Compound; Symmetry; System; Functional; Remark; Result; experiment
cubic CaLa2O4; No. 227; -; r2SCAN; without LO-TO splitting; ω_max(Γ) 486 cm⁻¹; -
cubic B4AsP3; No. 215; -; PET-OMAD-S (machine-learned potential); -; V/N 12.0 Å³/atom; -
monoclinic BaMgB2O5; No. 5; -1% biaxial strain in the (100) plane; HSE12s; -; "calculated direct band gap 6.817 eV; total energy per atom referenced to zero strain 0.957 meV/atom; average in-plane normal stress (+ tensile, − compressive) -1.172 GPa"; -
monoclinic ordered Cd0.5Hg0.5Se0.25S0.75; No. 5; -; PBEsol; -; bulk modulus B 58 GPa; -
monoclinic Sn6S2Se3Te; No. 10; -; MACE-MPA-0 (machine-learned potential); -; "shear modulus (VRH average) 19.69 GPa; modulus of elasticity (Hill average) 51.92 GPa; ν (Hill average) 0.319; polycrystalline longitudinal elastic wave velocity v_l 3.598 km/s; shear sound speed (polycrystalline) 1.856 km/s; Debye temperature from elastic constants 204.7 K"; -
monoclinic ordered In0.25Ga0.25Al0.5Sb0.25As0.75; No. 8; -; AM05; doubtful: it includes the strain energy of another functional's geometry; ΔE_f -0.25 eV per atom; -
Y3Ir2Zn; P4/mmm; -; PBEsol; doubtful: the k-mesh, or the interpolation on it, may be too coarse; "direction-averaged Drude plasma frequency 4.771 eV; free-carrier plasma energy in the ab plane 5.316 eV; Drude ħω_p (c-axis component) 3.430 eV"; -
LaZnAsN; R3m; -; HSE06; without LO-TO splitting; ω_max(Γ) 575 cm⁻¹; -
orthorhombic magnesium silicon diphosphide; No. 33; -; PBEsol; -; V/N 20.8 Å³/atom; MgSiP2 (I-42d): volume = 20.65 Å³/atom (diffraction)
rhombohedral Rb3CrO3F3; No. 146; -; r2SCAN; -; V/N 17.8 Å³/atom; -
tetragonal Ca4ZnO5; No. 79; -; vdW-DF3-opt1; -; m_e* 0.41 m₀; -
CsSbO2; C2/c; -; r2SCAN; -; V/N 24.1 Å³/atom; -
monoclinic CaSnCl4; No. 12; -; LDA; without LO-TO splitting; ω_max(Γ) 259 cm⁻¹; -
hexagonal NaNbSe2; No. 194; -; LDA; -; V/N 19.3 Å³/atom; volume = 20.10 Å³/atom (diffraction)
orthorhombic LiNO2; No. 38; -; RPA@r2SCAN; -; ΔE_f -0.82 eV per atom; LiNO2 (phase not stated): formation enthalpy = -372.4 kJ/mol (298 K)
orthorhombic calcium difluoride; No. 58; -; HSE06; -; calculated direct band gap 8.912 eV; CaF2 (fluorite, Fm-3m): smallest direct gap = 11.7 eV (single crystal, Γ15-Γ1 interband transition, above exciton peak, reflection spectra)
orthorhombic InGa2P2Sb; No. 44; -2.25% uniaxial strain along [010]; r2SCAN; without LO-TO splitting; ω_max(Γ) 343 cm⁻¹; -
tetragonal LaNiRuSn2; No. 119; -; r2SCAN; -; "lowest optical phonon frequency at Γ (imaginary shown as negative) 80.68 cm⁻¹; 300 K lattice-scattering resistivity in the basal plane 52.11 μΩ cm; phonon-induced electrical resistivity in the c direction at 300 K 29.99 μΩ cm; electron-phonon interaction constant lambda 0.433; electron mean free path at 300 K 4.333 nm"; -
cubic TiNH; No. 216; -; PBEsol; without LO-TO splitting; ω_max(Γ) 1099 cm⁻¹; -
orthorhombic MgZnSiO4; No. 74; -; PET-OMat-S+D3(BJ) (machine-learned potential); -; V/N 9.7 Å³/atom; -
BaCaCuAl; R3m; on the lattice of BaCaCuGa; HSE06; -; calculated E_gap 0.00 eV; -
zircon-type yttrium vanadate; -; +1% uniaxial strain along [001]; HSEsol; -; calculated E_gap 4.34 eV; unstrained YVO4 (zircon, I41/amd): band gap = 3.8 eV (single crystal, optical absorption and reflectance)
rhombohedral BaAg2Al; No. 166; -; PBEsol; -; V/N 25.9 Å³/atom; -
tetragonal Mo2Al; No. 139; -; r2SCAN; -; V/N 15.4 Å³/atom; -
tetragonal MgMnNi4Au2N2; No. 139; -2% biaxial strain in the (100) plane; HSE06; not the ground state; total magnetic moment per atom 0.56 Bohr magnetons per atom; -
tetragonal barium dioxide; No. 139; -3% uniaxial strain along [100]; r2SCAN; -; "total energy per atom referenced to zero strain 5.078 meV/atom; uniaxial normal stress (compression negative) -3.079 GPa"; -
HgS; C2; -; HSE06+D3(BJ); -; calculated E_gap 2.12 eV; HgS (P3121): band gap = 2.0 eV (red form)
Ta4WV; P4/mmm; -; r2SCAN+rVV10; -; V/N 16.7 Å³/atom; -
sinoite (disilicon dinitride oxide); -; +0.8% biaxial strain in the (100) plane; r2SCAN+D3(BJ)-ATM; -; "total energy per atom referenced to zero strain 1.378 meV/atom; average in-plane normal stress (+ tensile, − compressive) 2.345 GPa"; -
triclinic ordered Al0.5In0.5GaS2Se; No. 1; +2.4% uniaxial strain along [010]; PBEsol; -; "total energy per atom referenced to zero strain 1.687 meV/atom; uniaxial normal stress (compression negative) 0.949 GPa"; -
tetragonal SnC5Si2; No. 82; -; GFN1-xTB (tight binding); -; bulk modulus B 242 GPa; -
cubic Ta3CrRu4; No. 229; -; AM05; -; "electronic DOS in a window of about ±0.2 eV centered on the Fermi energy 0.733 states/eV per atom; near-E_F spin polarization 43.03 %; max. atomic spin moment m_s 2.877 Bohr magnetons"; -